First-principles data

compound; symmetry; system; experiment; method; remark; net magnetic moment μ [μ_B/atom]
CrSiTe3; R-3; -; saturation moment per atom = 0.572 μB (single crystal, 2 K, SQUID magnetometry); r2SCAN+D3(BJ); -; 0.6
Bi2CuMnO6; C2/m; -; -; BEEF-vdW; not the ground state; 0.4
CoTi5; P4/mmm; -; -; DFT (r2SCAN); -; 0.0
L21 AlCo2Mn; -; (001) in-plane biaxial strain of +0.8%; unstrained AlCo2Mn (Fm-3m): saturation moment per atom = 1 μB; DFT (LDA); -; 1.0